First-principles data

1. tetragonal TiAl3 (titanium trialuminide) (I4/mmm), point defect Hg_Al (site 1 of 5), 4.17% Hg-doped: PBEsol density of states N(E) averaged over approximately EF ± 0.4 eV 0.420 states/eV per atom
2. monoclinic YAg7Al5 (C2), point defect Ag_Al[0] (site 2 of 3), 26-atom supercell: r²SCAN+SOC density of states N(E) averaged over approximately EF ± 0.4 eV 0.306 states/eV per atom
3. monoclinic Y8Sb3Te4 (C2/m), point defect S_Te (site 3 of 3), 1 of 8 replaced: r²SCAN density of states N(E) averaged over approximately EF ± 0.4 eV 0.453 states/eV per atom
4. rhombohedral FeCo2Ni4 (R3m), point defect Li_Ni (next to 3 Co and 9 Ni), 6.25% Li-doped: r²SCAN+rVV10 density of states N(E) averaged over approximately EF ± 0.4 eV 0.905 states/eV per atom, spin polarisation in the vicinity of the Fermi level -69.72 %, net spin magnetic moment per cell 36.37 Bohr magnetons, largest single-site spin moment (m_max) 2.889 Bohr magnetons
5. monoclinic TiSn2PtSe8 (P2/m), point defect Pt_Se[0] (next to 2 Sn and 1 Ti), 24-atom supercell: r²SCAN+rVV10+SOC density of states N(E) averaged over approximately EF ± 0.4 eV 0.152 states/eV per atom
6. MnNiZn6 (P4/mmm), neutral Zn vacancy (site 2 of 2), 32-atom cell: r²SCAN density of states N(E) averaged over approximately EF ± 0.4 eV 0.361 states/eV per atom, spin polarisation in the vicinity of the Fermi level -14.30 %, net spin magnetic moment per cell 13.76 Bohr magnetons, largest single-site spin moment (m_max) 3.692 Bohr magnetons
7. antiperovskite Sc3InN (Pm-3m), Sr substituting for In, 1 in 8: PBEsol density of states N(E) averaged over approximately EF ± 0.4 eV 0.697 states/eV per atom
8. trigonal Hf3Zr3IrSb2 (P31m): r²SCAN+SOC density of states N(E) averaged over approximately EF ± 0.4 eV 0.675 states/eV per atom
9. HfPdAu2 (Pmmn): optPBE-vdW density of states N(E) averaged over approximately EF ± 0.4 eV 0.415 states/eV per atom
10. SrZn3Ga (I4mm), neutral Zn vacancy (4-fold site), 25-atom cell: HSE06 density of states N(E) averaged over approximately EF ± 0.4 eV 0.390 states/eV per atom
11. tetragonal TaNbRu4Co2 (P4/mmm): HSE06 density of states N(E) averaged over approximately EF ± 0.4 eV 0.723 states/eV per atom
12. tetragonal Sc5Pd4Au (P4/mmm), point defect v_Sc[0] (site 2 of 3), 40-atom supercell: PBEsol density of states N(E) averaged over approximately EF ± 0.4 eV 0.724 states/eV per atom
13. orthorhombic MoPt6Ni5 (Cmmm), point defect Cu_Pt (next to 2 Mo, 6 Ni and 4 Pt), 1 of 18 replaced: BEEF-vdW density of states N(E) averaged over approximately EF ± 0.4 eV 1.163 states/eV per atom, spin polarisation in the vicinity of the Fermi level -22.82 %, largest single-site spin moment (m_max) 0.499 Bohr magnetons
14. inverse Heusler Fe2CoSi (F-43m), neutral Si vacancy, 32-atom cell: r²SCAN density of states N(E) averaged over approximately EF ± 0.4 eV 0.548 states/eV per atom, spin polarisation in the vicinity of the Fermi level -18.15 %, net spin magnetic moment per cell 45.41 Bohr magnetons, largest single-site spin moment (m_max) 2.892 Bohr magnetons
15. FeCoHfSi2 (I-4m2), neutral Fe vacancy, 25-atom cell: N12 density of states N(E) averaged over approximately EF ± 0.4 eV 0.582 states/eV per atom
16. hexagonal CaPd3Au2 (P6/mmm), point defect Pt_Pd, 5.56% Pt-doped: PBEsol density of states N(E) averaged over approximately EF ± 0.4 eV 0.571 states/eV per atom
17. trigonal V2SnO6 (P-31m): vdW-DF2 density of states N(E) averaged over approximately EF ± 0.4 eV 0.558 states/eV per atom, spin polarisation in the vicinity of the Fermi level 70.88 %, largest single-site spin moment (m_max) 0.856 Bohr magnetons
18. tetragonal Pt2AgGa (P4/mmm), point defect Pt_i[0], 32-atom supercell: HSE06 density of states N(E) averaged over approximately EF ± 0.4 eV 0.217 states/eV per atom
19. ScHfZr2N (P2/m), W substituting for Sc, 1 in 6: r²SCAN density of states N(E) averaged over approximately EF ± 0.4 eV 0.773 states/eV per atom
20. Ru3IrCu2Al6 (P4/mmm), neutral O interstitial, 48-atom cell: vdW-DF-cx density of states N(E) averaged over approximately EF ± 0.4 eV 0.477 states/eV per atom
21. rhombohedral BaCoO3 (barium cobaltite) (R-3m): PBEsol density of states N(E) averaged over approximately EF ± 0.4 eV 0.577 states/eV per atom, spin polarisation in the vicinity of the Fermi level -63.12 %, largest single-site spin moment (m_max) 0.797 Bohr magnetons; vs observed: BaCoO3 (hexagonal, chains of face-sharing CoO6 octahedra, P63/mmc): ordered moment 0.53 μB (for Co, neutron powder diffraction)
22. orthorhombic TaW4Mo3 (Pmmm), point defect v_W[0] (next to 4 Mo and 4 Ta), 32-atom supercell: PBEsol density of states N(E) averaged over approximately EF ± 0.4 eV 0.522 states/eV per atom
23. CaMgAl4 (F-43m), Cd substituting for Al, 25% Cd: OFR2 density of states N(E) averaged over approximately EF ± 0.4 eV 0.506 states/eV per atom
24. Mo2RhPt (P4/mmm): HISS density of states N(E) averaged over approximately EF ± 0.4 eV 0.442 states/eV per atom